Calculated properties

Q: What does SevenNet-0 (machine-learned potential) give for rhombohedral AlGaO3 in R32?
A: The atomic volume is 9.4 Å³/atom.

Q: What does DFT (PBEsol) give for monoclinic SiGe in Pm?
A: The atomic volume is 21.3 Å³/atom.

Task: estimate the PET-OMat-S (machine-learned potential) result for HfZr3C4 in Pm-3m (-2.4% biaxial strain in the (110) plane).
Answer: atomic volume 12.5 Å³/atom

Q: What does PET-OMAD-S (machine-learned potential) give for trigonal TiSiC2 in P3m1 (+1.2% biaxial strain in the (0001) plane)?
A: The atomic volume is 11.7 Å³/atom.

Task: estimate the r2SCAN meta-GGA result for orthorhombic AgNbZrLi in Pmm2 (-1% biaxial strain in the (100) plane).
Answer: atomic volume 17.9 Å³/atom

Task: estimate the DFT (PBE) result for trigonal Ti2MoSi6 in P-3m1 (at 5 GPa).
Answer: atomic volume 15.3 Å³/atom

Task: estimate the DFT (PBEsol) result for rhombohedral NiIr3Si4 in R3.
Answer: atomic volume 12.7 Å³/atom

Q: What does PET-OMat-S (machine-learned potential) give for moissanite-6H (carborundum) (+3% uniaxial strain along [0001])?
A: The atomic volume is 10.8 Å³/atom.
Experiment gives unstrained SiC (6-layer polytype, P63mc) a volume of 10.36 Å³/atom (diffraction).

Q: What does DFT (PBE) give for orthorhombic FePr3GeSi in Pnma?
A: The atomic volume is 25.0 Å³/atom.

Task: estimate the PBE+D3(BJ) result for trigonal titanium(IV) sulfide (TiS2) in P-3m1.
Answer: atomic volume 18.0 Å³/atom
Experimentally, it has a volume of 18.96 Å³/atom (diffraction).

Q: What does SevenNet-l3i5+D3(BJ) (machine-learned potential) give for CrI2 in P21 (-1% uniaxial strain along [100])?
A: The atomic volume is 31.2 Å³/atom.
Measurements on unstrained CrI2 (Cmc21) find a volume of 33.43 Å³/atom (diffraction).

Q: What does PBE+D4 give for orthorhombic zinc gallium sulfide (ZnGa2S4) in Aem2?
A: The atomic volume is 20.4 Å³/atom.

Task: estimate the DFT (PBE) result for stishovite (silicon dioxide).
Answer: atomic volume 8.1 Å³/atom
Experimentally, it has a volume of 7.75 Å³/atom (diffraction).

Q: What does MACE-MPA-0 (machine-learned potential) give for Ta3SbO10 in Pm (remark: doubtful)?
A: The atomic volume is 14.2 Å³/atom.

Task: estimate the DFT (PBEsol) result for rhombohedral Zn4HfLa2Ca in R-3m (+1% uniaxial strain along [0001]).
Answer: atomic volume 22.7 Å³/atom

Q: What does PET-OMat-S (machine-learned potential) give for cubic AgAu in Fd-3m?
A: The atomic volume is 17.8 Å³/atom.

Q: What does DFT-LDA give for Tl3VSe4 in I-43m (-1.5% biaxial strain in the (001) plane)?
A: The atomic volume is 26.6 Å³/atom.

Task: estimate the r2SCAN meta-GGA result for B20 AlPt in P2_13 (at 9 GPa).
Answer: atomic volume 13.9 Å³/atom

Task: estimate the PET-MAD-S 1.6 (machine-learned potential) result for monoclinic WTa2CN2 in Pm (-1.2% biaxial strain in the (010) plane).
Answer: atomic volume 11.2 Å³/atom

Q: What does GFN1-xTB (tight binding) give for Ga3AlN4 in P3m1 (+1.6% uniaxial strain along [0001])?
A: The atomic volume is 12.9 Å³/atom.

Task: estimate the DFT (PBE) result for cubic copper cobalt sulfide (CuCo2S4) in Fd-3m (-0.8% biaxial strain in the (001) plane).
Answer: atomic volume 15.1 Å³/atom
Experimentally, unstrained CuCo2S4 (Fd-3m) has a volume of 15.14 Å³/atom (diffraction).

Task: estimate the DFT (PBEsol) result for VMoN2 in R-3m.
Answer: atomic volume 9.2 Å³/atom

Q: What does r2SCAN meta-GGA give for GeSiO4 in Cmmm?
A: The atomic volume is 8.5 Å³/atom.

Task: estimate the PBE+D3(BJ) result for W2Se3Te in P-6m2 (P3m1 order with 9% unlike pairs).
Answer: atomic volume 20.9 Å³/atom

Q: What does r2SCAN+rVV10 give for rhombohedral SnRu4Si3 in R3?
A: The atomic volume is 14.1 Å³/atom.

Q: What does MACE-MPA-0 (machine-learned potential) give for cubic In4Sb3P in P-43m?
A: The atomic volume is 33.5 Å³/atom.

Task: estimate the rev-vdW-DF2 result for orthorhombic germanium carbide (GeC) in Imm2.
Answer: atomic volume 15.1 Å³/atom

Task: estimate the DFT (PBE) result for CsCl-type RuTi.
Answer: atomic volume 14.6 Å³/atom
In experiments on it, the volume is 14.47 Å³/atom (diffraction).

Task: estimate the MACE-MPA-0 (machine-learned potential) result for monoclinic ZnCd5Te6 in C2/m.
Answer: atomic volume 29.8 Å³/atom

Task: estimate the r2SCAN+D3(BJ) result for Ga2AlN3 in P3m1 (+1.5% uniaxial strain along [11-20]).
Answer: atomic volume 11.3 Å³/atom

Task: estimate the SevenNet-l3i5+D3(BJ) (machine-learned potential) result for WMoS4 in R3m (+2% uniaxial strain along [11-20]).
Answer: atomic volume 17.5 Å³/atom

Q: What does r2SCAN meta-GGA give for AgV2Sb3 in P-4m2?
A: The atomic volume is 19.9 Å³/atom.